Computed values

When PdRu in P-3m1 is calculated with HSEsol, the V/N is 13.7 Å³ per atom. We ran DFT-PBEsol on GeSn2Se2Te in Fmm2, no. 42 and found that its formation energy is -0.31 eV per atom. We ran DFT-r2SCAN on TaNb3Fe8 in R3m (spins ferromagnetic) and found that its V/N is 13.6 Å³ per atom. We ran MN12-SX on KBaAs in P-62m, no. 189 and found that its computed direct band gap is 1.085 eV and its hole effective mass (harmonic mean over directions) is 0.440 mₑ. When NiAs-type IrSn in P63/mmc (-0.75% biaxial strain in the (11-20) plane) is calculated with DFT-r2SCAN, the ε_⊥ (normal to the (11-20) plane) is 0.895 %. When Nb2GaC MAX phase in P63/mmc, no. 194 (under uniaxial strain of +1% in the [0001] direction, other dimensions fixed) is calculated with DFT-PBEsol, the N(E) within ~0.2 eV of E_F is 0.428 states/eV per atom, the strain energy per atom is 1.330 meV per atom and the uniaxial stress (+ tensile, − compressive) is 2.874 GPa. We ran DFT-HSE06 on BaAu5Zn in I-4m2, no. 119 (remark: doubtful: it includes the strain energy of another functional's geometry) and found that its formation energy is -0.38 eV per atom. We ran DFT-HSE06 on CO2 in Cmce, no. 64 and found that its electron effective mass m* is 0.71 mₑ. When GeAs4S7 in P-3m1, no. 164 is calculated with DFT (LDA) (remark: doubtful), the hole effective mass (harmonic mean over directions) is 0.624 mₑ. When Hf3ZrP4O2 in Amm2, no. 38 is calculated with DFT-PBEsol, the formation energy is -1.52 eV per atom. When Ba3HfMn2O9 in P3m1 is calculated with SevenNet-l3i5 (machine-learned potential), the Hill-averaged shear modulus G_H is 78.49 GPa, the modulus of elasticity (Hill average) is 195.3 GPa, the ν_VRH is 0.244, the longitudinal wave speed c_L in a polycrystal is 5.771 km/s, the polycrystalline shear wave velocity is 3.357 km/s and the elastic Debye temperature θ_D is 466.6 K. When vacancy-ordered double perovskite Cs2PtCl6 (uniaxially strained by -0.8% along [110]) is calculated with DFT-PBEsol, the theoretical density is 4.238 g/cm3, the average nearest-neighbor distance is 2.603 Å, the shortest Pt–neighbor distance in the first coordination shell is 2.322 Å, the largest Pt–ligand distance in the first coordination shell is 2.322 Å and the mean transverse normal strain is 0.199 %. When unstrained Cs2PtCl6 (Fm-3m) is measured, the density is 4.197 g/cm³. We ran TM on K2UBr6 in Fm-3m, no. 225 (remark: doubtful: it includes the strain energy of another functional's geometry) and found that its formation energy is -1.69 eV per atom. When PtNiSi2 in Pm, no. 6 (+0.8% biaxial strain parallel to (001)) is calculated with DFT-PBEsol, the computed VBM–CBM gap is 0.00 eV. When Pb3ZrTiSnO9 in Cm (-1.5% biaxial strain in the (010) plane, other dimensions held) is calculated with PET-OMAD-S (machine-learned potential), the strain energy per atom is 5.127 meV per atom and the average in-plane stress (σ_xx + σ_yy)/2 (tensile > 0) is -4.248 GPa. When In4GaN5 in I4/m, no. 87 is calculated with DFT-PBEsol, the computed VBM–CBM gap is 0.18 eV. When Ga0.2In0.8N (alloy, P63mc) is measured, the band gap is 0.98 eV (film, 10 K, photoluminescence). When Na2H11PO8 in Pmn21 is calculated with PBEsol+D3(BJ), the computed direct band gap is 5.532 eV. When CoPtNi4 in Pm, no. 6 is calculated with PET-OMat-S (machine-learned potential), the V/N is 11.8 Å³ per atom. When RbKCl2F12 in R-3 is calculated with DFT-HSE06, the unit-cell parameter a is 7.658 Å, the lattice parameter c is 14.80 Å, the theoretical density is 2.807 g/cm3, the average nearest-neighbor distance is 1.923 Å, the shortest F–neighbor distance in the first coordination shell is 1.771 Å and the largest F–ligand distance in the first coordination shell is 1.772 Å. We ran PET-MAD-S 1.6 (machine-learned potential) on Zr3Au2In in P4/mmm, no. 123 (under uniaxial strain of +2% in the [001] direction, other dimensions fixed) and found that its strain energy per atom is 3.326 meV per atom and its uniaxial stress (+ tensile, − compressive) is 2.548 GPa. We ran PET-MAD-S 1.6 (machine-learned potential) on Ga3AlN4 in P3m1, no. 156 (uniaxially strained by -0.8% along [0001]) and found that its V/N is 11.1 Å³ per atom. We ran DFT-r2SCAN on TaVPt8 in Cmmm, no. 65 (constrained to the ZrTaPt8 lattice) and found that its computed VBM–CBM gap is 0.00 eV. We ran MGGAC on Sr2GeO2Te2 in C2/m, no. 12 (under 6 GPa pressure) and found that its electron effective mass m* is 1.59 mₑ. We ran rVV10 on C22H12Se2 in P1 (remark: doubtful) and found that its electron effective mass m* is 2.11 mₑ. When Pt3Ni4Cu in I4/mmm, no. 139 (under 15 GPa pressure) is calculated with HISS, the N(E) within ~0.2 eV of E_F is 0.329 states/eV per atom, the spin polarisation in the vicinity of the Fermi level is -35.01 % and the maximum local spin moment is 0.944 μ_B. We ran SCAN on Na2ScH5 in P4/mmm, no. 123 and found that its hole effective mass (harmonic mean over directions) is 0.886 mₑ. We ran OFR2 on K2Au2SeS5 in C2, no. 5 and found that its V/N is 25.8 Å³ per atom. We ran rVV10 on TiVS2Se2 in P-3m1 (on the lattice of HfVS2Se2) and found that its magnetic moment is 0.17 μB/atom. We ran DFT-HSE06 on MgCd2Zn3S6 in P3m1 (P3m1 order with 7% unlike pairs) and found that its computed VBM–CBM gap is 2.57 eV. When Fe13Ni in Amm2, no. 38 (+1.5% biaxial strain in (100), no Poisson relaxation) is calculated with DFT-PBEsol (remark: doubtful), the average nearest-neighbor distance is 2.400 Å, the shortest Fe–neighbor distance in the first coordination shell is 2.388 Å and the largest Fe–ligand distance in the first coordination shell is 2.547 Å. When CoFe2Ni5 in Cmmm, no. 65 is calculated with PET-OMat-S (machine-learned potential), the formation energy is -0.06 eV per atom. When IrNiCu2 in C2/m (-1% biaxial strain in the (100) plane) is calculated with HSE12s+SOC, the computed VBM–CBM gap is 0.00 eV.